At the r2SCAN level, Sc3Tl (Pm-3m) (remark: without LO-TO splitting) shows a highest Γ-point phonon frequency of 229 cm^-1.
According to MGGAC, Mg5HgS4Se2 (P3m1) (-1.5% biaxial strain in the (11-20) plane) has an average electron effective mass of 0.32 m₀.
According to r2SCAN+D3(BJ), YInS$_3$ (yttrium indium sulfide) (No. 36) has a volume of 25.7 Å³ per atom.
According to PET-MAD-S 1.6 (machine-learned potential), RbAgPtF$_6$ (rubidium silver platinum fluoride) (No. 149) has a bulk modulus B$_0$ of 24 GPa.
According to r2SCAN, Pd2B (Pnnm) (+0.75% biaxial strain in the (001) plane) has a largest Pd–ligand distance in the first coordination shell of 2.152 Å and an out-of-plane strain normal to (001) of -0.800 %.
According to PBEsol+DMFT, TiWMoCo (Imm2) (on the lattice of TiNbMoCo) has a long-time d-shell moment in the paramagnet (maximum over sites) of 0.585 μB, an instantaneous d-shell moment (maximum over sites) of 1.740 μB and a quasiparticle mass renormalization of 1.512.
At the PET-OMat-S (machine-learned potential) level, K$_2$ScH$_5$ (potassium scandium hydride) (No. 123) (on the lattice of K2AlH5) shows an elastic tensor component C$_{44}$ of 14.79 GPa, a Poisson's ratio ν$_H$ in the Hill approximation of 0.323, an isotropic aggregate V$_P$ of 5.130 km/s, a polycrystalline shear wave velocity of 2.624 km/s and a Debye temperature Θ$_D$ from the average sound velocity of 348.2 K.
According to r2SCAN+D3(BJ), ordered Zr$_{0.2}$Ti$_{0.8}$Se$_2$ (No. 164) (at 1 GPa) has a near-Fermi-level density of states (DOS, window half-width ≈ 0.4 eV) of 0.296 states/eV per atom.
At the r2SCAN+rVV10 level, SrPb$_2$Te$_3$ (strontium lead telluride) (No. 164) shows an average electron effective mass of 0.20 m₀.
According to SOGGA, stannite Cu$_2$CdGeTe$_4$ (+2.4% biaxial strain in the (001) plane, other dimensions held) has a strain-induced change in total energy of 10.98 meV per atom and an average in-plane stress (tensile positive) of 2.597 GPa.
At the r2SCAN level, MnCdS$_2$ (manganese cadmium sulfide) (No. 115) (on the lattice of MnCoS2) shows a net magnetization of 1.23 Bohr magnetons per atom.
At the sX-LDA level, 1T-TiS$_2$ (+1% uniaxial strain along [0001]) shows a calculated minimum direct energy gap of 1.087 eV.
According to r2SCAN, Ti$_6$Tl$_2$O (titanium thallium oxide) (No. 225) has a formation energy per atom of -0.68 eV/atom.
According to rev-vdW-DF2, GeS4Sn2Zn (No. 6) has a calculated band-gap energy of 0.74 eV.
According to MS1, NbV$_2$Sb (niobium vanadium antimonide) (No. 40) has a near-Fermi-level density of states (DOS, window half-width ≈ 0.2 eV) of 0.491 states/eV per atom.
At the MS-PBEl level, Mo2Co5Rh (Amm2) shows a net magnetization of 0.39 Bohr magnetons per atom.
At the BEEF-vdW level, Ca5Pb4Al (P4/mmm) shows a calculated band-gap energy of 0.00 eV.
According to PBEsol, Rb2InBiCl6 (R3) has a formation energy per atom of -1.41 eV/atom.
At the PBEsol level, BaSrTi$_2$Sn$_4$O$_{12}$ (No. 107) (remark: doubtful) shows an average electron effective mass of 0.73 m₀.
At the r2SCAN+D3(BJ) level, V$_3$Te$_2$Se$_4$ (No. 8) (+2% uniaxial strain along [010]) shows a largest Te–ligand distance in the first coordination shell of 2.752 Å and a mean ε$_{trans}$ of -0.596 %.
At the r2SCAN+rVV10 level, ordered GeS$_{0.25}$Se$_{0.75}$ (No. 6) (-1% uniaxial strain along [010]) shows a volume of 23.1 Å³ per atom.
According to MACE-MPA-0 (machine-learned potential), YVO4 (I41/amd) has a bulk modulus B$_0$ of 132 GPa. Experimentally, it has a bulk modulus of 130 GPa (powder, high-pressure X-ray diffraction in nitrogen).
According to r2SCAN+rVV10, ordered MoSe$_{0.25}$Te$_{1.75}$ (No. 156) (-1.2% biaxial strain in the (0001) plane) has a lattice constant a of 3.473 Å, a c of 28.31 Å, a density ρ of 7.612 g cm⁻³, an average nearest-neighbor distance of 2.686 Å, a minimum distance from Te to its nearest neighbors of 2.710 Å and a largest Te–ligand distance in the first coordination shell of 2.719 Å.
At the PBEsol level, wolframite-type MgWO$_4$ (No. 13) (-0.75% uniaxial strain along [100]) (remark: without LO-TO splitting) shows a highest Γ-point phonon frequency of 905 cm^-1. As measured, unstrained MgWO4 (P2/c) has a highest zone-centre phonon of 917 cm⁻¹ (Raman spectroscopy).
At the MACE-MPA-0 (machine-learned potential) level, V2Cr3Ru (R-3m) shows a lowest ω$_{opt}$(Γ) (< 0 if imaginary) of 65.16 cm^-1.
According to vdW-DF-C09, the Sc-Co-Cu compound Sc$_3$CoCu$_2$ (No. 123) (on the lattice of Sc3CoAu2) has a near-Fermi-level density of states (DOS, window half-width ≈ 0.2 eV) of 0.763 states/eV per atom, a spin polarisation near the Fermi level of 8.16 % and a maximum site-projected spin moment of 0.589 μB.
According to rVV10, C$_{20}$H$_{16}$Br$_4$FeS$_8$Se$_8$ (No. 2) (+0.5% uniaxial strain along [010]) has a net magnetization of 0.08 Bohr magnetons per atom.
At the r2SCAN level, the Mg-Ir-Al compound MgIr$_2$Al$_2$ (No. 59) shows a formation energy per atom of -0.68 eV/atom.
According to PBEsol, Cu$_2$SiTe$_3$ (No. 44) (at 2 GPa) has a near-Fermi-level density of states (DOS, window half-width ≈ 0.2 eV) of 0.127 states/eV per atom, an arithmetic mean of the Voigt and Reuss shear moduli of 26.20 GPa, a VRH Young's modulus of 70.03 GPa, a Poisson's ratio ν$_H$ in the Hill approximation of 0.336, an isotropic aggregate V$_P$ of 4.194 km/s and a polycrystalline shear wave velocity of 2.083 km/s.
According to rev-vdW-DF2, Se (No. 4) (remark: doubtful) has a lattice constant a of 4.119 Å and a c of 4.126 Å.
According to MACE-MPA-0 (machine-learned potential), Rh6ZnPt (Cmmm) has a lowest ω$_{opt}$(Γ) (< 0 if imaginary) of 97.78 cm^-1.
At the MACE-MPA-0 (machine-learned potential) level, Ge6Se5Te (C2/m) shows a volume of 23.8 Å³ per atom.